DFT results

compound, symmetry, functional, calculated band gap [eV], experimental value
Bi2MoO6, "Pca21, #29", GW (G₀W₀@r2SCAN), 3.62, "band gap = 2.54 eV (orthorhombic Aurivillius, powder, UV-vis diffuse reflectance)"